compound & space group & case & observed & functional & remark & result \\
\hline
Ga$_{2}$S$_{2}$Te & I4$_{1}$md & +3.6% biaxial strain in the (001) plane & - & DFT-PBEsol & doubtful & hole mass (harmonic mean over directions) 2.085 m_e \\
CuH & P63mc & - & volume = 8.36 Å³/atom (diffraction) & DFT-PBEsol & - & volume 7.7 Å³ per atom \\
antifluorite Cl$_{6}$K$_{2}$Pt & Fm$\bar{3}$m & - & - & DFT (LDA) & - & theoretical smallest direct gap 1.445 eV \\
AlAuMoRu & F$\bar{4}$3m & at 2 GPa & - & SCAN & - & density of states within about 0.2 eV of the Fermi level 0.696 states/eV per atom; mean Fermi velocity 2.351 10⁵ m/s \\
Ca$_{2}$FeH$_{6}$ & Fm$\bar{3}$m & - & - & hybrid DFT (HSE06) & - & theoretical smallest direct gap 3.964 eV \\
trigonal Te & - & -0.8% biaxial strain in the (0001) plane & - & rev-vdW-DF2 & - & energy relative to the unstrained cell 0.521 meV/atom; mean in-plane stress, positive in tension -0.297 GPa \\
In2AlP2As & Imm2 & - & - & PET-OMAD-S (machine-learned potential) & - & formation energy -0.30 eV per atom \\
ordered NbW$_{0.5}$Mo$_{0.5}$ & Cmm2 & +0.8% uniaxial strain along [100] & - & DFT-PBE & - & density of states within about 0.2 eV of the Fermi level 0.655 states/eV per atom; mean Fermi velocity 6.066 10⁵ m/s; energy relative to the unstrained cell 0.721 meV/atom; uniaxial stress, positive in tension 2.236 GPa \\
ZrSnS2Se2 & - & sheet & - & DFT (LDA) & doubtful & work function 6.22 eV \\
ZrTa5CN5 & P3m1 & - & - & DFT (r2SCAN) & - & formation energy -1.22 eV per atom \\
Ag$_{3}$AuGaIn$_{3}$ & Amm2 & -2% biaxial strain in the (010) plane & - & AM05 & - & density of states within about 0.2 eV of the Fermi level 0.308 states/eV per atom; energy relative to the unstrained cell 3.791 meV/atom; mean in-plane stress, positive in tension -0.971 GPa \\
ordered Ta$_{0.25}$Nb$_{0.75}$C & C2/m & at 3 GPa & - & DFT-PBEsol & - & density of states within about 0.2 eV of the Fermi level 0.351 states/eV per atom \\
ordered PdGe$_{0.25}$Si$_{0.75}$ & R3 & on the lattice of Ni4GeSi3 & - & DFT-PBE & - & density of states within about 0.2 eV of the Fermi level 0.265 states/eV per atom \\
ordered W$_{0.5}$Mo$_{0.5}$Se$_{2}$ & - & 2D form, -1.6% biaxial strain in its plane & - & HSE06@PBE & - & theoretical band gap 2.00 eV \\
Pd$_{4}$Y$_{3}$ & R$\bar{3}$ & at 1 GPa & - & DFT-PBE & - & change in volume -1.055 % \\
Mn$_{3}$O$_{6}$S & R3 & - & - & DFT (r2SCAN) & - & largest spin moment on one atom 4.530 μB \\
AgCoCu$_{3}$ & I4mm & +1.6% biaxial strain in the (001) plane & - & DFT-PBEsol & - & volume 12.4 Å³ per atom \\
AuCd$_{2}$ & I4/mcm & - & - & DFT-PBE & - & density of states within about 0.2 eV of the Fermi level 0.340 states/eV per atom \\
Al & Im$\bar{3}$m & - & Al (fcc, Fm-3m): density = 2.7 g/cm³ & DFT-PBEsol & - & density 2.694 g/cm³; mean distance to the nearest neighbour 2.785 Å; lattice constant a 3.216 Å; mean distance from the Al site to its 8 nearest neighbours 2.785 Å \\
W2GeSiO8 & P-4m2 & - & - & PET-OMat-S (machine-learned potential) & - & lowest optical phonon at the zone centre (negative if imaginary) -120.8 cm⁻¹ \\
MgHgZn2Te4 & P-4m2 & - & - & hybrid DFT (HSE06) & - & theoretical smallest direct gap 1.574 eV \\
Ca3Hf3Si2C2 & P-4m2 & - & - & PET-MAD-S 1.6 (machine-learned potential) & - & formation energy -0.28 eV per atom \\
FMn$_{6}$O$_{11}$ & Amm2 & - & - & PBE+U & - & formation energy -1.86 eV per atom \\
ordered NiSi$_{0.25}$Ge$_{0.75}$ & Pm & -0.8% biaxial strain in the (100) plane & - & SCAN & - & density of states within about 0.2 eV of the Fermi level 0.257 states/eV per atom \\
As$_{2}$LaLiV & Pmmm & spins alternating (010) planes & - & DFT-PBEsol & - & density 6.025 g/cm³; mean distance to the nearest neighbour 2.666 Å \\
Ba$_{3}$SeTe$_{2}$ & P3m1 & P3m1 order with 12% unlike pairs & - & PET-OMat-S (machine-learned potential) & - & energy relative to the P-6m2 order with 38% unlike pairs -6.399 meV/atom \\
rocksalt SeSn & Fm$\bar{3}$m & on the lattice of PbSe & unstrained SeSn (Pnma): shear modulus = 9.7 GPa (ultrasonic pulse echo), Young's modulus = 26.4 GPa (ultrasonic pulse echo), Poisson's ratio = 0.37 (ultrasonic pulse echo) & DFT-PBEsol & - & shear modulus (Hill average) 27.45 GPa; Young's modulus (Hill average) 66.96 GPa; elastic constant C11 103.7 GPa; elastic constant C12 7.81 GPa; elastic constant C44 18.56 GPa; Poisson's ratio (Hill average) 0.220 \\
ordered Hf$_{0.25}$Zr$_{0.75}$S$_{2}$ & Amm2 & - & - & rSCAN & - & hole mass (harmonic mean over directions) 0.424 m_e \\
ordered AlTa$_{0.5}$Nb$_{0.5}$O$_{4}$ & Cm & - & - & DFT-PBE & - & formation energy -2.87 eV per atom \\
Sr2Ga3Al5 & P2 & - & - & PET-MAD-S 1.6 (machine-learned potential) & - & volume 21.5 Å³ per atom \\
ordered In$_{0.25}$Al$_{0.75}$P & Pm & - & - & GLLB-SC & - & electron effective mass 0.33 electron masses \\
Ag$_{3}$O$_{4}$V & C2/c & -2.25% biaxial strain in the (001) plane, other dimensions held & unstrained Ag3O4V (C2/c): highest zone-centre phonon = 822 cm⁻¹ (powder, 295 K, Raman spectroscopy) & DFT-PBEsol & without LO-TO splitting & highest zone-center phonon 813 cm⁻¹ \\